Calculated properties

BaGa₃Cd [I4mm] by PET-OMAD-S (machine-learned potential) => V/N 23.2 Å³ per atom
BiSbSTeSe [Cm] by BEEF-vdW => m_e* 0.17 m_e
K₂PtSe₂ [Cmc2₁] by HSE06 => calculated direct band gap 2.547 eV
YScIn₂N₄ [Cmmm] by RPA@r2SCAN => ΔH_f -0.91 eV/atom
VFeCoGa [F-43m] by N12 => magnetic moment 0.25 Bohr magnetons per atom
Al3Ga2NPAs3 [Cm] by PET-OMat-S (machine-learned potential) => ΔH_f -0.40 eV/atom
Ta₄Mo₃ [P6/mmm] by HSE06 => V/N 17.3 Å³ per atom
In6AlAs6P [R3m] by PET-MAD-S 1.6 (machine-learned potential) => bulk elastic modulus 59 GPa
Pb3CdSTe3 [R3m] by r2SCAN => m_e* 0.22 m_e
InMnP [P4/nmm], keeping the MgMnP lattice by PBEsol+SOC => density of states within about 0.2 eV of the Fermi energy 0.931 states/eV per atom, max. atomic spin moment m_s 0.869 μ_B, largest orbital moment magnitude on any atom 0.012 μ_B
TaVAl [Imma] by MACE-MPA-0 (machine-learned potential) => ΔH_f -0.21 eV/atom
Ga₄Al₃PAs₆ [R3m], uniaxial strain ∥ [0001]: -1.5% by SevenNet-0 (machine-learned potential) => V/N 23.0 Å³ per atom
Ti₂Co₂Cu [Immm] by PET-OMat-S (machine-learned potential) => minimum optical phonon frequency ω_min at the Γ point (imaginary modes negative) 97.21 cm-1
Hf₂TaInC [P4/mmm] by SG4 => ΔH_f -0.41 eV/atom
WPt₂ [Immm] by PET-OMAD-S (machine-learned potential) (remark: without LO-TO splitting) => highest Γ-point phonon frequency 188 cm-1
KSnAs [P3m1] by r2SCAN => m_e* 0.11 m_e
SrLuZn₂Si₂ [P3̄m1], keeping the SrLaZn₂Si₂ lattice by HSE12s => density of states within about 0.2 eV of the Fermi energy 0.407 states/eV per atom
Au₃Hg₂In₃Te₈ [P4̄] by LDA (remark: doubtful: it includes the strain energy of another functional's geometry) => ΔH_f -0.14 eV/atom
ScHfNi [P4/nmm] by r2SCAN-L => V/N 19.6 Å³ per atom
SrSnWO₆ [P312] by r2SCAN+D3(BJ)-ATM => V/N 14.4 Å³ per atom
orthorhombic perovskite LaGaO₃ by r2SCAN+D4 (remark: without LO-TO splitting) => highest Γ-point phonon frequency 717 cm-1
ordered Mg₀.₁₂₅Cd₀.₈₇₅S₀.₁₂₅Se₀.₈₇₅ [P3m1], (0001) biaxial strain, ε = -1.5% by PET-OMAD-S+D3(BJ) (machine-learned potential) (remark: without LO-TO splitting) => highest Γ-point phonon frequency 317 cm-1
Sb₂Se₂Te [R3̄m], sheared by +3% between the [112̄0] and [0001] axes by r2SCAN+D3(BJ) (remark: without LO-TO splitting) => highest Γ-point phonon frequency 197 cm-1
ordered Ag₂CdIn₀.₅Ga₀.₅ [Cmmm] by PET-OMat-S (machine-learned potential) => ΔH_f -0.01 eV/atom
ordered Ga₂.₅Al₀.₅NP₂ [P3m1] by r2SCAN => V/N 17.2 Å³ per atom
TaWGeSi₃ [P4mm] by r2SCAN+SOC => ΔH_f -0.23 eV/atom
TaV₂W₃C₃ [P3m1] by PET-OMat-S (machine-learned potential) => arithmetic mean of the Voigt and Reuss shear moduli 128.7 GPa, Hill-averaged Young's modulus 331.2 GPa, elastic stiffness constant C11 466.3 GPa, elastic stiffness constant C12 137.2 GPa, elastic stiffness constant C13 171.6 GPa, elastic stiffness constant C33 437.4 GPa
ordered Mg₀.₂Zn₀.₈Se [I4̄] by r2SCAN => total (electronic + ionic) dielectric constant 8.9
GaAl3As2Sb2 [P3m1], +1.12% shear strain between [0001] and [11-20] by r2SCAN (remark: without LO-TO splitting) => highest Γ-point phonon frequency 364 cm-1
ordered AlP₀.₅As₀.₂₅Sb₀.₂₅ [P3m1] by GFN1-xTB (tight binding) => V/N 22.3 Å³ per atom
LiAgSe [P6₃/mmc] by LDA (remark: doubtful: it relaxed to a cell whose proportions differ from the given one's by over 8%; without LO-TO splitting) => highest Γ-point phonon frequency 370 cm-1
chalcopyrite CuAlSe₂ by r2SCAN => V/N 21.6 Å³ per atom; vs observed: volume = 21.54 Å³/atom (diffraction)